rutile HfO2
functional: r2SCAN meta-GGA
volume per atom: 12.4 Å³ per atom
observed: HfO2 (P21/c): volume = 11.53 Å³/atom (diffraction)

ordered Mo3Sn0.5Si0.5 (P4/mmm)
functional: BLYP
calculated band gap: 0.00 eV

LaFeO3 (Imma), +0.8% biaxial strain in the (001) plane
functional: r2SCAN meta-GGA
volume per atom: 12.4 Å³ per atom
observed: unstrained LaFeO3 (Pnma): volume = 12.10 Å³/atom (50 K, diffraction)

Zn2Cd3SSe4 (Imm2)
functional: r2SCAN meta-GGA
calculated band gap: 1.34 eV

Cs2I5Sc (P4/mmm), [001] axis strained uniaxially by -0.75%
functional: HSE06 hybrid DFT
cell parameter a: 8.479 angstrom
length of lattice vector c: 5.736 angstrom
ρ: 3.807 g/cc
avg. NN distance r_NN: 3.192 angstrom
d_min(I–first shell): 2.868 angstrom
distance from iodine to the furthest atom in its first coordination sphere: 2.874 angstrom

CrRuFeAl (F-43m)
functional: MACE-MPA-0 (machine-learned potential)
incompressibility: 184 GPa

AsRb3S4 (I-43m)
functional: MN12-SX
calculated minimum direct band gap: 3.388 eV
hole conductivity effective mass (directional harmonic mean): 1.865 m₀

S4SnTi (P2/m)
functional: r2SCAN+rVV10
ρ: 3.810 g/cc
avg. NN distance r_NN: 2.472 angstrom
cell parameter a: 5.823 angstrom
lattice parameter b: 3.536 angstrom
length of lattice vector c: 6.242 angstrom
angle between the a and c axes of the conventional cell: 91.04 deg